| crystal | space group | case | theory | average volume per atom [Å³ per atom] | expt. |
|---|---|---|---|---|---|
| 6H-RuBaO₃ | - | - | r²SCAN | 13 | RuBaO3 (R-3m): volume 13.78 Å³/atom (diffraction) |
| UCs₂O₄ | #65 | - | r²SCAN | 27 | - |
| In₃La₄ | #148 | - | PBEsol | 30 | - |
| FeRuSrO₆ | #163 | biaxial ε_∥ = -3%, (0001) plane | r²SCAN | 13 | - |
| RuTi₃ | #223 | - | LDA | 15 | - |
| Ti₂SiBiTe₂ | #115 | - | BEEF-vdW | 22 | - |
| PdCaP | #194 | biaxial ε_∥ = -2%, (101̄0) plane | PET-OMat-S (machine-learned potential) | 20 | - |
| CoZrSi₃ | #65 | - | r²SCAN | 15 | - |
| zinc-blende TiC | #216 | - | WC | 13 | TiC (Fm-3m): volume 10.13 Å³/atom (diffraction) |
| Lu₂S₃ | #166 | - | rev-vdW-DF2 | 25 | - |
| NbHfCGe | #164 | biaxial ε_∥ = +2.4%, (112̄0) plane | r²SCAN | 15 | - |
| YbPt5 | P6/mmm | +2.4% uniaxial strain along [0001] | MACE-MPA-0 (machine-learned potential) | 19 | - |